Calculated properties

Q: What does r²SCAN give for ZnMn2O4 (I41/amd)?
A: The E_form is -1.99 eV per atom.
Experimentally, it has a formation enthalpy of -1337 kJ/mol, or -1.9796 eV/atom (hetaerolite, 298.15 K).

Task: estimate the PBE result for trigonal Y2PtTe3 (P3m1).
Answer: mean atomic volume 34.0 Å3/atom

Task: estimate the r2SCAN+rVV10 result for rhombohedral CrBO3 (R-3c).
Answer: mean atomic volume 8.6 Å3/atom
Experimentally, CrBO3 (R-3c) has a volume of 8.59 Å³/atom (diffraction).

Q: What does r2SCAN+U give for double perovskite Ba2CoMoO6?
A: The maximum local magnetic moment is 2.64 Bohr magnetons, the magnetisation μ0M is 0.00 T and the lowest energy among non-FM spin configurations, referenced to FM is -9 meV per magnetic atom.
In experiments on it, the ordered moment is 2 μB (for Co, 4 K, neutron diffraction).

Task: estimate the r2SCAN+rVV10 result for trigonal Cs3KZnSe3 (P31c).
Answer: E_form -1.24 eV per atom

Q: What does r2SCAN+U give for Fe2O3 (C2/m)?
A: The maximum local magnetic moment is 3.95 Bohr magnetons, the magnetisation μ0M is 0.00 T and the lowest energy among non-FM spin configurations, referenced to FM is -103 meV per magnetic atom.
In the lab, Fe2O3 (α, corundum, R-3c) shows an ordered moment of 5 μB (for Fe, approximate, neutron diffraction). In the lab, Fe2O3 (γ (maghemite)) shows a saturation magnetisation of 0.503 T (0 K).

Task: estimate the G0W0 with spin-orbit coupling result for orthorhombic Al2CO (Pmc2_1).
Answer: calculated electronic band gap 4.15 eV

Q: What does rev-vdW-DF2 give for trigonal CdXe2Br2 (P-3m1)?
A: The density is 4.55 g cm⁻³.

Task: estimate the r²SCAN result for Rb3La2Ta3O12 (R-3m).
Answer: E_form -3.01 eV per atom

Task: estimate the r²SCAN result for monoclinic La2GaGe2 (C2/c).
Answer: E_form -0.81 eV per atom

Task: estimate the PBE result for Ba2Ti3Mo2O9 (P4/mmm) (no spin).
Answer: shear modulus μ 110 GPa and modulus of elasticity in tension 274 GPa

Q: What does HSE06 give for rhombohedral TlBiSe2 (R-3m)?
A: The calculated Eg (direct) is 0.65 eV, the density is 7.84 g cm⁻³ and the energy relative to the most stable decomposition products is -66 meV/atom.

Q: What does r2SCAN+U give for monoclinic KMn2F7 (C2/c)?
A: The E_form is -2.88 eV per atom.

Q: What does r²SCAN give for tetragonal NaCuFe2S4 (I-42m)?
A: The mean atomic volume is 20.1 Å3/atom.

Q: What does r²SCAN give for Ni3(BO3)2 kotoite (remark: the magnetic order is undecided)?
A: The maximum local magnetic moment is 1.67 Bohr magnetons.

Task: estimate the PBEsol result for Mg24Al5 (I-43m).
Answer: density 1.88 g cm⁻³ and electronic density of states at the Fermi level N(EF) 0.53 per eV per atom

Q: What does r2SCAN+rVV10 give for rhombohedral Mg4NiS5 (R-3m)?
A: The maximum local magnetic moment is 1.48 Bohr magnetons, the magnetisation μ0M is 0.14 T and the lowest energy among non-FM spin configurations, referenced to FM is 0.0 meV per magnetic atom.

Q: What does r²SCAN give for tetragonal Pd4Au5Sn3 (P4/mmm) (no spin)?
A: The B0 is 137 GPa.

Task: estimate the r2SCAN+U, with Eu²⁺ and U = 5 eV result for trigonal Ba2EuO3 (P-3m1).
Answer: position of the lowest unoccupied 4f level (r2SCAN+U) 12.5 eV and r2SCAN+U energy of the highest occupied 4f state 2.0 eV

Task: estimate the HSE06 result for orthorhombic Ca4AgPSe2 (Cmmm).
Answer: calculated Eg (direct) 1.63 eV

Q: What does PBE give for cubic NdS (Fm-3m) (remark: 4f moments left out)?
A: The magnetic moment per atom is 0.00 μ_B/atom.

Task: estimate the PBEsol result for cubic WFe2Be (Fm-3m).
Answer: E_form -0.14 eV per atom

Task: estimate the r²SCAN result for rhombohedral Np12Ir7 (R-3).
Answer: density 15.28 g cm⁻³, energy relative to the most stable decomposition products 152 meV/atom, cohesive energy of the solid 5.80 eV per atom and electronic density of states at the Fermi level N(EF) 1.06 per eV per atom

Q: What does PBEsol+DMFT at 600 K give for Na2CoTcO4 (P2/m) (double counting: following, kelvin: 600)?
A: The share of the density of states projected onto magnetic ions at the poorer edge of that gap is 40 %.

Task: estimate the r²SCAN result for MgMo3S4 (P-1).
Answer: shear modulus μ 50 GPa and modulus of elasticity in tension 127 GPa

Q: What does HSE06 give for orthorhombic Al(SO4)F (Pna2_1)?
A: The high-frequency relative permittivity is 2.27, the frequency of the lowest Γ-point optical mode is 65 cm⁻¹ and the highest zone-centre vibrational frequency including the LO shift is 1360 cm⁻¹.

Q: What does r²SCAN give for tetragonal SrLaCuCoO5 (P4mm)?
A: The maximum local magnetic moment is 2.55 Bohr magnetons, the magnetisation μ0M is 0.00 T and the lowest energy among non-FM spin configurations, referenced to FM is -168 meV per magnetic atom.

Q: What does r²SCAN give for pyrite PtP2?
A: The B0 is 192 GPa.

Task: estimate the r2SCAN+D4 result for monoclinic (HNO3)2(Cl2) (P2_1/c).
Answer: magnetic moment per atom 0.00 μ_B/atom

Q: What does r2SCAN+rVV10 give for trigonal TaIn8S (P-3m1)?
A: The E_form is -0.18 eV per atom.

Q: What does r²SCAN give for monoclinic Pu2Mo3Si4 (P2_1/c)?
A: The maximum local magnetic moment is 4.62 Bohr magnetons, the magnetisation μ0M is 0.73 T, the modulus of the electron spin polarization P(EF) is 47 % and the lowest energy among non-FM spin configurations, referenced to FM is 22 meV per magnetic atom.

Q: What does PBE give for orthorhombic ZrOS (Pnma)?
A: The density is 5.17 g cm⁻³, the energy relative to the most stable decomposition products is 128 meV/atom and the cohesive energy of the solid is 6.51 eV per atom.
In experiments on ZrOS (phase not stated), the density is 4.87 g/cm³.